First-principles data

La2FeNiGa4 [Amm2, #38], (001) biaxial strain, ε = +1.2% | vdW-DF-C09 | average DOS within approximately ±0.2 eV of the Fermi level 0.756 states/eV per atom | near-E_F spin polarization -7.82 % | maximum local spin moment 2.006 μ_B
Ti4CoAlN2 [P-6m2, #187], ε_[0001] = -3%, uniaxial | DFT (r2SCAN) | average DOS within approximately ±0.2 eV of the Fermi level 0.682 states/eV per atom | total energy per atom referenced to zero strain 10.42 meV per atom | uniaxial normal stress (compression negative) -8.853 GPa
Sc [Im-3m] | SCAN | average DOS within approximately ±0.2 eV of the Fermi level 2.207 states/eV per atom | mean Fermi speed 2.434 10⁵ m/s
LiTaNCl [P-6m2] | DFT (PBEsol) | average DOS within approximately ±0.2 eV of the Fermi level 0.525 states/eV per atom
tetraindium tritelluride [R-3m, #166] | r2SCAN+rVV10+SOC | average DOS within approximately ±0.2 eV of the Fermi level 0.441 states/eV per atom
IrCo3 [P-6m2], -1% biaxial strain in the (0001) plane | DFT (LDA) | average DOS within approximately ±0.2 eV of the Fermi level 1.313 states/eV per atom | mean Fermi speed 2.622 10⁵ m/s | near-E_F spin polarization 5.98 % | maximum local spin moment 1.593 μ_B
Ti3Ni3Al2 [Pm, #6], ε_[001] = -1%, uniaxial | WC | average DOS within approximately ±0.2 eV of the Fermi level 0.877 states/eV per atom
SbB3N4 [P-6m2, #187] | rev-vdW-DF2 | average DOS within approximately ±0.2 eV of the Fermi level 0.301 states/eV per atom
WZrTe4 [P-6m2, #187], in the WMoTe4 lattice | rev-vdW-DF2 | average DOS within approximately ±0.2 eV of the Fermi level 0.497 states/eV per atom
PdPtSn8 [C222], +1.5% uniaxial strain along [100] | DFT (PBEsol) | average DOS within approximately ±0.2 eV of the Fermi level 0.379 states/eV per atom | total energy per atom referenced to zero strain 1.450 meV per atom | uniaxial normal stress (compression negative) 1.313 GPa
Ni3Pd [P-6m2] | DFT (PBEsol) | average DOS within approximately ±0.2 eV of the Fermi level 2.001 states/eV per atom | mean Fermi speed 1.994 10⁵ m/s | near-E_F spin polarization -81.23 % | maximum local spin moment 0.769 μ_B
W2Mo3 [R-3m, #166], at 5 GPa | rSCAN | average DOS within approximately ±0.2 eV of the Fermi level 0.720 states/eV per atom
β-brass (CuZn) [Pm-3m, #221] | DFT (LDA) | average DOS within approximately ±0.2 eV of the Fermi level 0.237 states/eV per atom | G_VRH 40.71 GPa | polycrystalline Young's modulus (Hill) 112.2 GPa | C11 162.0 GPa | C12 148.2 GPa | C44 105.0 GPa; vs experimental value: shear modulus 36.9 GPa (298 K, Hill average of single-crystal elastic constants, ultrasonic), C11 129.1 GPa (single crystal), C12 109.7 GPa (bcc, single crystal, ordered), C44 82.4 GPa (experiment); CuZn (bcc): Young's modulus 98.067 GPa (polycrystal)
SiIn [F-43m] | DFT (PBE) | average DOS within approximately ±0.2 eV of the Fermi level 0.712 states/eV per atom | mean Fermi speed 6.619 10⁵ m/s | total-energy difference E − E_I-4m2 57.03 meV per atom
TaAg3 [Pm-3m, #221], ε_[111] = -1.5%, uniaxial | AM05 | average DOS within approximately ±0.2 eV of the Fermi level 1.781 states/eV per atom | uniaxial normal stress (compression negative) -2.436 GPa
FeSi2 [Fm-3m] | DFT (r2SCAN) | average DOS within approximately ±0.2 eV of the Fermi level 0.763 states/eV per atom | mean Fermi speed 4.017 10⁵ m/s | near-E_F spin polarization -63.03 % | maximum local spin moment 1.094 μ_B
Ga4As3Bi [Pmm2, #25] | DFT (r2SCAN) (remark: doubtful) | average DOS within approximately ±0.2 eV of the Fermi level 0.007 states/eV per atom
TiWSi4 [Amm2] | vdW-DF-C09 | average DOS within approximately ±0.2 eV of the Fermi level 0.532 states/eV per atom
IrPtP2F2 [P3m1, #156], at 1.5 GPa | r2SCAN+rVV10 | average DOS within approximately ±0.2 eV of the Fermi level 0.497 states/eV per atom
Pt3Cd3Ga2 [Pmm2, #25], ε_[001] = +1.6%, uniaxial | WC | average DOS within approximately ±0.2 eV of the Fermi level 0.335 states/eV per atom
RuNi6Al [P4/mmm, #123], +1.6% [110] uniaxial strain, lateral dimensions fixed | DFT (PBE) | average DOS within approximately ±0.2 eV of the Fermi level 1.069 states/eV per atom | near-E_F spin polarization -21.35 % | maximum local spin moment 1.339 μ_B | total energy per atom referenced to zero strain 2.093 meV per atom | uniaxial normal stress (compression negative) 3.986 GPa
D019 Ti3Sn [P63/mmc], at 3 GPa | DFT (PBEsol) | average DOS within approximately ±0.2 eV of the Fermi level 1.004 states/eV per atom | temperature of fusion (T_fus) 1898 K; vs experimental value: Ti3Sn (P63/mmc) at ambient pressure: melting point 1663 °C
SiMoN2 [P3m1, #156] | DFT (PBE) | average DOS within approximately ±0.2 eV of the Fermi level 0.116 states/eV per atom
La2TiRuO6 [P4/mmm, #123], at 2 GPa | SCAN | average DOS within approximately ±0.2 eV of the Fermi level 0.254 states/eV per atom
CuAl3 [P-3m1, #164] | rSCAN | average DOS within approximately ±0.2 eV of the Fermi level 0.319 states/eV per atom | mean Fermi speed 10.55 10⁵ m/s
Ge2SiC [Pmm2], at 9 GPa | DFT (PBE) | average DOS within approximately ±0.2 eV of the Fermi level 0.136 states/eV per atom
Ge2SiC3 [Cm, #8] | DFT (PBE) | average DOS within approximately ±0.2 eV of the Fermi level 0.216 states/eV per atom
FeCo3 [P4/mmm, #123] | DFT (PBE) | average DOS within approximately ±0.2 eV of the Fermi level 1.071 states/eV per atom | mean Fermi speed 3.078 10⁵ m/s | near-E_F spin polarization -67.96 % | maximum local spin moment 2.572 μ_B | total-energy difference E − E_Pmm2 -20.47 meV per atom
TaTiRu2 [P4/mmm, #123], (100) biaxial strain, ε = -1.5% | LAK | average DOS within approximately ±0.2 eV of the Fermi level 0.601 states/eV per atom
MoCo [P4/mmm] | DFT (PBE) | average DOS within approximately ±0.2 eV of the Fermi level 0.863 states/eV per atom | near-E_F spin polarization -35.45 % | maximum local spin moment 1.785 μ_B
WTa2Ge2Si4 [C2] | DFT (r2SCAN) | average DOS within approximately ±0.2 eV of the Fermi level 0.280 states/eV per atom
AgCuIn [P3m1, #156] | DFT (PBEsol) | average DOS within approximately ±0.2 eV of the Fermi level 0.224 states/eV per atom